First-principles data

According to PET-MAD-S 1.6 (machine-learned potential), C15 Mg2La in Fd-3m has a V/N of 28.0 Å³ per atom. Measurements on it find a volume of 28.27 Å³/atom (diffraction). At the PBE level, Si2P2O in #36 ((001) plane strained biaxially by -2%) shows a V/N of 18.3 Å³ per atom. According to PBE, TiNbO4 in I-4m2 (-0.75% uniaxial strain along [100]) has a V/N of 12.6 Å³ per atom. At the PBE+D3(BJ) level, BiAsSeTe2 in #160 shows a V/N of 28.4 Å³ per atom. At the SevenNet-0 (machine-learned potential) level, Fe2PtNi in Pmmm shows a V/N of 12.3 Å³ per atom. According to PBE, Ba3TaTi2O9 in #123 has a V/N of 13.4 Å³ per atom. According to PBE, Cu2BiBr in #187 has a V/N of 21.3 Å³ per atom. At the rev-vdW-DF2 level, NbWTe4 in #187 shows a V/N of 26.3 Å³ per atom. According to SevenNet-l3i5 (machine-learned potential), ordered Cs1.5Rb1.5OBr in #69 ((001) plane strained biaxially by +3%) has a V/N of 39.5 Å³ per atom. According to PET-OMAD-S+D3(BJ) (machine-learned potential), Ti3Si3N8 in #174 has a V/N of 11.9 Å³ per atom. According to PBE+D3(BJ), WSeTe in R3m has a V/N of 21.9 Å³ per atom. At the SevenNet-l3i5 (machine-learned potential) level, PdNiGeSi in #31 shows a V/N of 14.4 Å³ per atom. According to CHGNet 0.3.0 (machine-learned potential), TaVCo4 in #216 (uniaxial [001] strain of -1.2%) has a V/N of 12.0 Å³ per atom. According to PBEsol, GdGa2AlO6 in #146 (uniaxial [0001] strain of -0.75%) has a V/N of 10.3 Å³ per atom. At the MACE-MPA-0 (machine-learned potential) level, Pb2BiNbO6 in #123 shows a V/N of 15.7 Å³ per atom. According to MACE-MPA-0 (machine-learned potential), TiSiC2 in #186 (uniaxial [0001] strain of -0.8%) has a V/N of 11.5 Å³ per atom. According to LDA, Sn (tin) in #225 has a V/N of 25.8 Å³ per atom. As measured, Sn (I41/amd) has a volume of 27.06 Å³/atom (298 K, diffraction). According to LDA, beta-indium(III) selenide in #166 has a V/N of 24.0 Å³ per atom. In the lab, it shows a volume of 27.85 Å³/atom (diffraction). At the SevenNet-0 (machine-learned potential) level, ordered Mg0.75Zn0.25Se in #65 shows a V/N of 20.6 Å³ per atom. According to PET-OMat-S (machine-learned potential), ordered Sn0.75Ge0.25O2 in #12 has a V/N of 11.9 Å³ per atom. At the PBEsol level, rock-salt GeS in Fm-3m shows a V/N of 19.0 Å³ per atom. Experimentally, GeS (Pnma) has a volume of 20.54 Å³/atom (diffraction). At the PBE level, Cu2AlGaO4 in P-3m1 shows a V/N of 10.8 Å³ per atom. At the PET-OMat-S+D3(BJ) (machine-learned potential) level, cubic SrTiO3 in Pm-3m (+1% uniaxial strain along [110]) shows a V/N of 12.1 Å³ per atom. Experimentally, unstrained SrTiO3 (Pm-3m) has a volume of 11.85 Å³/atom (diffraction). At the Stillinger-Weber (force field) level, ordered Hg0.25Zn0.75S in #6 (at 1.5 GPa) shows a V/N of 20.7 Å³ per atom.